{"compound": "ordered NaTa₀.₅Nb₀.₅O₃", "space_group": "C2", "method": "r2SCAN+rVV10", "volume per atom [Å³ per atom]": 13}
{"compound": "w-BN", "space_group": "P63mc", "measured": "BN (F-43m): volume = 5.91 Å³/atom (diffraction)", "method": "LAK", "volume per atom [Å³ per atom]": 6}
{"compound": "RuH3", "space_group": "R-3c", "method": "MACE-MPA-0 (machine-learned potential)", "remark": "doubtful: it relaxed to a cell whose proportions differ from the given one's by over 8%", "volume per atom [Å³ per atom]": 7}
{"compound": "ordered In₀.₂₅Ga₀.₅Sc₀.₂₅N", "space_group": "P3m1", "method": "PET-OMat-S (machine-learned potential)", "volume per atom [Å³ per atom]": 14}
{"compound": "rock-salt SrO", "space_group": "Fm-3m", "measured": "volume = 14.99 Å³/atom (diffraction)", "method": "rev-vdW-DF2", "volume per atom [Å³ per atom]": 17}
{"compound": "NbTa₅N₃", "space_group": "Cm", "method": "PET-MAD-S 1.6 (machine-learned potential)", "volume per atom [Å³ per atom]": 13}
{"compound": "ordered Cd₀.₂₅Hg₀.₂₅Zn₀.₅Te", "space_group": "I4̄", "system": "+0.75% uniaxial strain along [110]", "method": "PET-OMat-S (machine-learned potential)", "volume per atom [Å³ per atom]": 33}
{"compound": "Sn₄Pt", "space_group": "Ccce", "system": "+2% biaxial strain in the (001) plane", "measured": "unstrained Sn4Pt (Ccce): volume = 23.39 Å³/atom (diffraction)", "method": "MACE-MPA-0 (machine-learned potential)", "volume per atom [Å³ per atom]": 25}
{"compound": "PtSr₂O₂S₂", "space_group": "Imm2", "system": "+0.5% uniaxial strain along [001]", "method": "PBE", "volume per atom [Å³ per atom]": 19}
{"compound": "InBSbAs", "space_group": "P3m1", "method": "PBE", "volume per atom [Å³ per atom]": 24}
{"compound": "ZrTiV2O8", "space_group": "C222", "system": "-1.5% uniaxial strain along [100]", "method": "PET-OMat-S (machine-learned potential)", "volume per atom [Å³ per atom]": 12}
{"compound": "cubic barium stannate", "measured": "volume = 13.87 Å³/atom (diffraction)", "method": "PBEsol", "volume per atom [Å³ per atom]": 14}
{"compound": "zincblende mercury sulfide", "measured": "volume = 25.05 Å³/atom (diffraction)", "method": "PET-MAD-S 1.6+D3(BJ) (machine-learned potential)", "volume per atom [Å³ per atom]": 26}
{"compound": "NbTi₂N₃", "space_group": "P3̄m1", "method": "PBE", "volume per atom [Å³ per atom]": 10}
{"compound": "CaZrO₃ (calcium zirconate)", "space_group": "I4/mcm", "measured": "CaZrO3 (Pm-3m): volume = 12.99 Å³/atom (diffraction)", "method": "MACE-MPA-0+D3(BJ) (machine-learned potential)", "volume per atom [Å³ per atom]": 13}
{"compound": "Co2PdNi2", "space_group": "R-3m", "method": "PBEsol", "volume per atom [Å³ per atom]": 11}